With DFT-PBE, we obtain for rhombohedral BiInGa2O6 (R3) a directionally averaged hole effective mass (harmonic mean) of 2.183 m₀. With PET-MAD-S 1.6 (machine-learned potential), we obtain for monoclinic Y2ScBN4 (P2/m) a formation energy of -0.97 eV atom⁻¹. With PBE0, we obtain for O1-nickel dioxide (under biaxial strain of -1% in the (0001) plane) a calculated band gap of 3.07 eV. Calculations on ZnO (P42/mnm) with PBEsol+D3 yield a V/N of 12.1 Å³ per atom. Experiment gives ZnO (P63mc) a volume of 11.90 Å³/atom (293 K, diffraction).